Computed values

According to r2SCAN, Sr3PbO4 (#221) (with the lattice vectors of Sr3CaO4) has a calculated minimum direct band gap of 1.763 eV.
According to HSE06, Cr2TiW2N5 (P3m1) (+1% biaxial strain in the (0001) plane) has a maximum local spin moment of 2.251 μ_B.
At the HSE06 level, MgAg2SiTe4 (I-42m) (-1.5% uniaxial strain along [110], other dimensions held) shows a mean nearest-neighbour distance of 2.619 Å, a shortest bond length from Ag to its first coordination sphere of 2.768 Å and a maximum distance from Ag to its first-shell neighbors of 2.774 Å.
At the rVV10 level, C4H10F4PbS2 (#14) shows a formation energy per atom of -0.7 eV atom⁻¹.
At the HSE06 level, Ba2WO5 (Pnma) (+1% biaxial strain in the (001) plane) shows a unit-cell parameter a of 7.518 Å, a b-axis length of 5.785 Å, a unit cell dimension c of 11.43 Å, a density of 7.197 g/cm3, a mean nearest-neighbour distance of 2.088 Å and a shortest bond length from Ba to its first coordination sphere of 2.598 Å. Experiment gives Ba2WO5 (Pnma) a = 7.383, b = 5.714, c = 11.47 Å (single crystal, single-crystal X-ray diffraction, on the paper's own axes).
According to MVS, PuRu2Si2 (#69) (remark: not the ground state) has a mean density of states in a window of roughly ±0.4 eV centred on E_F of 0.585 states/eV per atom and a maximum local spin moment of 4.854 μ_B.
At the PBEsol level, In2Ga2SnO8 (C2/m) shows an effective mass of electrons of 0.21 m_e.
According to PBEsol, VTa2Si2 (#127) has a mean density of states in a window of roughly ±0.2 eV centred on E_F of 0.719 states/eV per atom.
According to PET-OMat-S (machine-learned potential), WRhPtPd (#99) has a C44 of 99.79 GPa, an ω_max(Γ) of the simulation cell of 208.1 cm^-1, a Poisson's ratio (Voigt–Reuss–Hill average) of 0.311, an aggregate compressional wave velocity V_P of 4.646 km/s, a speed of sound (shear waves, polycrystal) of 2.431 km/s and a Debye temperature from elastic constants of 326.5 K.
At the MACE-MPA-0 (machine-learned potential) level, FeNi4 (#87) (remark: without LO-TO splitting) shows a highest-frequency Γ mode without LO–TO splitting of 243 cm^-1.
According to HSE06+D3(BJ), C6H14AgN4O12 (#2) (biaxially strained by -1% in the (001) plane) (remark: doubtful: the average over energy may be far from the value at the Fermi level itself, and can even change the other way) has a mean density of states in a window of roughly ±0.4 eV centred on E_F of 0.076 states/eV per atom.
At the LDA level, Ar (R-3m) (at 2 GPa) (remark: doubtful: it includes the strain energy of another functional's geometry) shows an enthalpy difference with respect to bcc of -12.18 meV atom⁻¹.